Q: What does SevenNet-0 (machine-learned potential) give for the lithium manganese indium antimonide LiMn6In3Sb3 (P-6m2)?
A: The bulk modulus is 64 GPa.

Task: estimate the SCAN result for the barium titanium iridium silicide BaTiIr6Si4 (P6/mmm) (remark: doubtful).
Answer: density of electronic states g(E) within roughly 0.4 eV on either side of the Fermi level 0.539 states/eV per atom

Q: What does B3LYP give for cubic BaTiO3 (Pm-3m)?
A: The calculated E_g (direct) is 3.430 eV.
In the lab, it shows a band gap of 3.41 eV (thermal gap from high-temperature equilibrium conductivity (above 600 C), conductivity minimum vs PO2).

Task: estimate the PBE+D3(BJ) result for tetragonal BaO2 (I4/mmm) (remark: without LO-TO splitting).
Answer: highest optical phonon frequency at Γ 883 cm^-1
Experiment gives it a highest zone-centre phonon of 843 cm⁻¹ (powder, Raman).

Task: estimate the PET-MAD-S 1.6 (machine-learned potential) result for ordered Hf0.5Zr0.5O2 (Pc) (+0.5% uniaxial strain along [001]).
Answer: strain energy E_s 0.275 meV/atom and uniaxial stress (tension positive) 1.529 GPa

Q: What does PBEsol give for the molybdenum chromium antimonide MoCrSb4 (P2/m) (-0.5% biaxial strain in the (001) plane)?
A: The longest center-to-vertex distance in the Cr coordination polyhedron is 2.695 Å and the ε_⊥ (normal to the (001) plane) is 0.341 %.

Task: estimate the PBE result for the palladium boride Pd5B (I4/mmm) (-1.2% uniaxial strain along [110]).
Answer: unit-cell edge length a 3.092 Å, c-axis length 17.86 Å, mass per unit volume 10.56 g/cc, average nearest-neighbor distance 2.262 Å, shortest B–X distance (X in the first shell) 1.983 Å and longest center-to-vertex distance in the B coordination polyhedron 2.198 Å

Q: What does PBEsol give for an atomically thin sheet of sodium fluoride NaF2?
A: The average nearest-neighbor distance is 2.090 Å, the thickness d from the bottommost to the topmost atom is 0.000 Å, the unit-cell edge length a is 4.086 Å, the unit-cell parameter b is 7.725 Å and the mean Na-site bond distance (CN = 4) is 2.185 Å.

Q: What does GW (G₀W₀@PBEsol) give for the cesium aluminum gallium sulfide Cs2AlGaS4 (C2)?
A: The calculated E_g (direct) is 4.975 eV.

Q: What does PBE give for cubic SrTiO3 (Pm-3m) (+1.6% uniaxial strain along [110])?
A: The strain energy E_s is 2.543 meV/atom and the uniaxial stress (tension positive) is 4.180 GPa.

Task: estimate the PBEsol result for Ag2H2OSe (Pm) (+1.5% shear strain between [010] and [100]).
Answer: strain energy E_s 0.037 meV/atom and τ 0.068 GPa

Q: What does PBEsol give for tetragonal cuprous sulfide?
A: The average volume per atom is 14.1 Å^3/atom.
Experiment gives it a volume of 15.02 Å³/atom (diffraction).

Task: estimate the PBE result for RhCoAl2 (P4/mmm).
Answer: unit-cell edge length a 2.940 Å, c-axis length 5.829 Å, mass per unit volume 7.113 g/cc and average nearest-neighbor distance 2.517 Å

Task: estimate the MACE-MPA-0 (machine-learned potential) result for the indium gallium aluminum nitride In6GaAlN8 (P3m1) (+3% biaxial strain in the (0001) plane).
Answer: strain energy E_s 19.76 meV/atom and mean in-plane stress (negative in compression) 6.784 GPa

Q: What does r2SCAN+D3(BJ) give for WNb3Se7Te (P3m1) (+0.75% biaxial strain in the (0001) plane) (remark: doubtful)?
A: The density of electronic states g(E) within roughly 0.4 eV on either side of the Fermi level is 0.551 states/eV per atom.

Q: What does PBEsol give for In4PAs2Sb (Pmm2) (remark: doubtful)?
A: The G_VRH is 21.40 GPa, the E_VRH is 56.68 GPa, the ν_H is 0.325, the Vickers hardness (empirical model) is 3.231 GPa, the polycrystalline P-wave velocity is 3.889 km/s and the v_t (polycrystal) is 1.982 km/s.

Q: What does PET-OMAD-S (machine-learned potential) give for hcp cadmium metal (at 4.5 GPa) (remark: doubtful: the cell's symmetry or starting geometry may have kept it from a lower structure)?
A: The average volume per atom is 19.3 Å^3/atom.
In the lab, Cd (P63/mmc) at ambient pressure shows a volume of 21.59 Å³/atom (diffraction).

Task: estimate the SCAN result for the Pd-In-Sn compound Pd9In2Sn (P-3m1).
Answer: calculated E_g 0.00 eV

Q: What does LDA give for the lead zirconium hafnium oxide Pb3ZrHf2O9 (P4mm) (remark: doubtful: it includes the strain energy of another functional's geometry)?
A: The formation energy per atom is -2.80 eV atom⁻¹.

Task: estimate the MACE-MPA-0 (machine-learned potential) result for MnP-type VAs (Pnma) (+3% biaxial strain in the (010) plane).
Answer: average volume per atom 15.8 Å^3/atom

Task: estimate the r2SCAN result for the manganese vanadium phosphide MnVP2 (P-3m1).
Answer: density of electronic states g(E) within roughly 0.2 eV on either side of the Fermi level 0.506 states/eV per atom, ⟨v_F⟩ 3.086 10⁵ m/s, spin polarization near E_F -22.70 % and largest on-site spin moment 2.529 μB

Q: What does PBEsol give for the scandium gallium aluminum oxide ScGaAl2O6 (R3) (R3 order with 38% unlike pairs)?
A: The mass per unit volume is 4.605 g/cc, the average nearest-neighbor distance is 1.897 Å, the unit-cell edge length a is 4.968 Å and the c-axis length is 26.78 Å.

Task: estimate the r2SCAN result for Zr3N4 (Fd-3m) (remark: doubtful).
Answer: static relative permittivity 86.9
Measurements on Zr3N4 (amorphous) find a static permittivity of 36 (film, grown by atomic layer deposition).

Task: estimate the r2SCAN result for CuPtNiAl3 (Amm2).
Answer: mass per unit volume 8.454 g/cc, average nearest-neighbor distance 2.525 Å, unit-cell edge length a 3.064 Å, unit-cell parameter b 4.133 Å, c-axis length 12.35 Å and mean Cu-site bond distance (CN = 8) 2.577 Å

Task: estimate the rev-vdW-DF2 result for silicon carbide (SiC) (R3m).
Answer: unit-cell edge length a 2.862 Å, c-axis length 38.41 Å, mass per unit volume 2.932 g/cc, average nearest-neighbor distance 1.817 Å and d_min(Si–any atom) 1.812 Å
In experiments on it, a = 3.08, c = 37.82 Å (15R). In experiments on SiC (4-layer polytype, P63mc), the density is 3.18 g/cm³ (ceramic, sintered, mixed 4H/6H, powder with 0.38 wt% O).

Task: estimate the PBE+D4 result for silver tellurite (Ag2TeO3) (Pma2) (remark: doubtful: it includes the strain energy of another functional's geometry).
Answer: formation energy per atom -0.44 eV atom⁻¹

Q: What does MACE-MPA-0 (machine-learned potential) give for the Ir-Ga compound Ir3Ga (Pm-3m)?
A: The bulk modulus is 295 GPa.

Q: What does PBEsol give for hexagonal potassium antimonide (+2% biaxial strain in the (0001) plane)?
A: The ε_⊥ (normal to the (0001) plane) is -0.483 %.

Q: What does revPBE give for TiGeN2O (Cm) (+3% shear strain between [001] and [010])?
A: The calculated E_g (direct) is 2.113 eV.

Q: What does PW91 give for Bi2O2Se (I4/mmm)?
A: The calculated E_g (direct) is 1.184 eV.

Q: What does r2SCAN give for Cd3Se2Te (P63mc)?
A: The formation energy per atom is -0.67 eV atom⁻¹.

Q: What does PBE give for the lead strontium zirconium oxide PbSrZr2O6 (Pmm2)?
A: The mass per unit volume is 6.424 g/cc, the average nearest-neighbor distance is 2.158 Å, the unit-cell edge length a is 4.153 Å, the unit-cell parameter b is 8.342 Å, the c-axis length is 4.277 Å and the mean Zr-site bond distance (CN = 6) is 2.115 Å.